Calculated properties

We ran PBEsol on CoAl (P213) (+1.2% biaxial strain in the (111) plane) and found that its unit-cell edge length a is 4.566 Å, its density is 5.995 g/cm³, its mean nearest-neighbour (NN) spacing is 2.371 Å, its minimum first-shell distance around Al is 2.353 Å, its first-shell Al bond distance (max.) is 2.853 Å and its εzz (z normal to the (111) plane) is -0.975 %. Experiment gives unstrained CoAl (B2, Pm-3m) a density of 6.14 g/cm³ (from lattice parameters).

We ran PBEsol on Sr3Ti2SnO9 (P4/mmm) (-0.8% uniaxial strain along [001]) and found that its unit-cell edge length a is 3.966 Å, its unit-cell parameter c is 11.74 Å, its density is 5.584 g/cm³, its mean nearest-neighbour (NN) spacing is 2.111 Å, its minimum first-shell distance around O is 1.906 Å and its first-shell O bond distance (max.) is 2.048 Å.

When Pb2HfTiO6 (Pmm2, no. 25) (under biaxial strain of +0.8% in the (001) plane) is calculated with PBEsol, the unit-cell edge length a is 4.051 Å, the lattice constant b is 8.000 Å, the unit-cell parameter c is 4.157 Å, the density is 9.082 g/cm³, the mean nearest-neighbour (NN) spacing is 2.044 Å and the minimum first-shell distance around Hf is 1.984 Å.

We ran PBE on HoCuMnSn2 (P4/nmm, no. 129) and found that its unit-cell edge length a is 4.328 Å and its unit-cell parameter c is 11.26 Å.

We ran rev-vdW-DF2 on TiPbS2Se2 (P3m1, no. 156) (under biaxial strain of +1.5% in the (0001) plane) and found that its unit-cell edge length a is 3.737 Å, its unit-cell parameter c is 11.67 Å, its density is 5.612 g/cm³, its mean nearest-neighbour (NN) spacing is 2.626 Å, its minimum first-shell distance around Ti is 2.473 Å and its first-shell Ti bond distance (max.) is 2.636 Å.

When TaNbP4 (Cm, no. 8) (-0.75% strain applied along the [100] axis) is calculated with PBE, the unit-cell edge length a is 8.833 Å, the lattice constant b is 3.290 Å, the unit-cell parameter c is 7.554 Å, the density is 6.874 g/cm³, the mean nearest-neighbour (NN) spacing is 2.462 Å and the minimum first-shell distance around Nb is 2.577 Å.

When θ-Al2O3 (C2/m) (-1.6% biaxial strain in the (001) plane) is calculated with PBEsol, the unit-cell edge length a is 11.64 Å, the lattice constant b is 2.876 Å, the unit-cell parameter c is 5.695 Å, the density is 3.662 g/cm³, the mean nearest-neighbour (NN) spacing is 1.785 Å and the minimum first-shell distance around O is 1.753 Å. In experiments on Al2O3 (C2/m), a = 11.795, b = 2.91, c = 5.621 Å (powder, diffraction structure refinement, on the paper's own axes). In experiments on unstrained Al2O3 (θ, C2/m), the density is 3.56 g/cm³ (293 K).

We ran PBE on Sr2TiRuO6 (I4/m, no. 87) and found that its unit-cell edge length a is 5.573 Å, its unit-cell parameter c is 7.919 Å, its density is 5.673 g/cm³ and its mean nearest-neighbour (NN) spacing is 2.111 Å.

When Sc4InAl2GaN8 (P2/m, no. 10) (+2% strain applied along the [010] axis) is calculated with PBEsol, the unit-cell edge length a is 5.353 Å, the lattice constant b is 3.147 Å, the unit-cell parameter c is 10.24 Å, the density is 5.184 g/cm³, the mean nearest-neighbour (NN) spacing is 2.140 Å and the minimum first-shell distance around N is 2.083 Å.

We ran PBE on Sm2Fe3Ge (P6_3/mmc, no. 194) and found that its unit-cell edge length a is 5.274 Å and its unit-cell parameter c is 8.610 Å.

We ran PBE on CoMnAs2 (Pmn2_1, no. 31) (under 8 GPa pressure) and found that its unit-cell edge length a is 3.361 Å, its lattice constant b is 5.321 Å, its unit-cell parameter c is 5.873 Å, its density is 8.339 g/cm³, its mean nearest-neighbour (NN) spacing is 2.313 Å and its minimum first-shell distance around Co is 2.319 Å.

We ran PBE on CdZn3Te4 (Amm2, no. 38) (+1.6% strain applied along the [001] axis) and found that its unit-cell edge length a is 4.407 Å, its lattice constant b is 8.828 Å, its unit-cell parameter c is 12.77 Å, its density is 5.475 g/cm³, its mean nearest-neighbour (NN) spacing is 2.697 Å and its minimum first-shell distance around Zn is 2.661 Å.

We ran PBE on InGaAl2N4 (P-42m, no. 111) and found that its unit-cell edge length a is 4.598 Å, its unit-cell parameter c is 4.593 Å, its density is 5.036 g/cm³ and its mean nearest-neighbour (NN) spacing is 1.960 Å.

When La2YLuO6 (Pm) is calculated with PBE, the unit-cell edge length a is 6.225 Å, the lattice constant b is 3.890 Å, the unit-cell parameter c is 6.346 Å, the density is 6.904 g/cm³, the mean nearest-neighbour (NN) spacing is 2.250 Å and the β angle of the conventional unit cell is 93.49 deg.

We ran PBE+D3(BJ) on MoSSe (P-6m2, no. 187) and found that its unit-cell edge length a is 3.211 Å, its unit-cell parameter c is 12.41 Å, its density is 6.205 g/cm³, its mean nearest-neighbour (NN) spacing is 2.464 Å, its minimum first-shell distance around Se is 2.514 Å and its first-shell Se bond distance (max.) is 2.514 Å.

When TaMo2WAs6 (Cm, no. 8) is calculated with PBEsol, the unit-cell edge length a is 13.27 Å, the lattice constant b is 3.268 Å, the unit-cell parameter c is 9.601 Å, the density is 9.677 g/cm³, the mean nearest-neighbour (NN) spacing is 2.526 Å and the β angle of the conventional unit cell is 124.0 deg.

When SiGe5N8 (Pm, no. 6) (-1.5% strain applied along the [010] axis) is calculated with PBEsol, the unit-cell edge length a is 7.994 Å, the lattice constant b is 3.007 Å, the unit-cell parameter c is 8.007 Å, the density is 5.009 g/cm³, the mean nearest-neighbour (NN) spacing is 1.799 Å and the minimum first-shell distance around Ge is 1.811 Å.

We ran PBEsol on MnSiN2 (Cm, no. 8) (-1.5% strain applied along the [001] axis) and found that its unit-cell edge length a is 4.941 Å, its lattice constant b is 2.838 Å, its unit-cell parameter c is 5.346 Å, its density is 4.920 g/cm³, its mean nearest-neighbour (NN) spacing is 1.768 Å and its minimum first-shell distance around Si is 1.698 Å. When unstrained MnSiN2 (β-NaFeO2 type, Pna21) is measured, the density is 4.22 g/cm³ (directly measured, not X-ray).

When MoReTe4 (P-6m2, no. 187) is calculated with rev-vdW-DF2, the unit-cell edge length a is 3.593 Å, the unit-cell parameter c is 13.71 Å, the density is 8.586 g/cm³ and the mean nearest-neighbour (NN) spacing is 2.718 Å.

When AuBiO2 (P3m1) is calculated with PBEsol, the unit-cell edge length a is 3.989 Å, the unit-cell parameter c is 5.027 Å, the density is 10.50 g/cm³ and the mean nearest-neighbour (NN) spacing is 2.221 Å.

When GeSi2O6 (C2, no. 5) (under biaxial strain of +1.5% in the (100) plane) is calculated with PBE, the unit-cell edge length a is 8.738 Å, the lattice constant b is 5.075 Å, the unit-cell parameter c is 5.670 Å, the density is 2.969 g/cm³, the mean nearest-neighbour (NN) spacing is 1.657 Å and the minimum first-shell distance around O is 1.639 Å.

We ran PBE on MgLa2TiO6 (P2_1/c, no. 14) (+1% strain applied along the [100] axis) and found that its unit-cell edge length a is 5.633 Å, its lattice constant b is 5.632 Å, its unit-cell parameter c is 9.686 Å, its density is 5.917 g/cm³, its mean nearest-neighbour (NN) spacing is 2.076 Å and its minimum first-shell distance around O is 1.975 Å. Experimentally, MgLa2TiO6 (P21/c) has a = 5.564 Å (powder XRD, on the paper's own axes).

When an atomically thin sheet of HfZrS4 is calculated with PBEsol, the unit-cell edge length a is 3.613 Å, the lattice constant b is 6.254 Å, the mean nearest-neighbour (NN) spacing is 2.530 Å, the out-of-plane distance between the outermost atoms is 2.899 Å, the minimum first-shell distance around Hf is 2.525 Å and the first-shell Hf bond distance (max.) is 2.530 Å.

When LiHNb2O6 (R3, no. 146) (under 1.5 GPa pressure) is calculated with PBEsol, the unit-cell edge length a is 4.833 Å, the unit-cell parameter c is 14.12 Å, the density is 5.055 g/cm³, the mean nearest-neighbour (NN) spacing is 1.735 Å, the minimum first-shell distance around Nb is 1.861 Å and the first-shell Nb bond distance (max.) is 2.049 Å.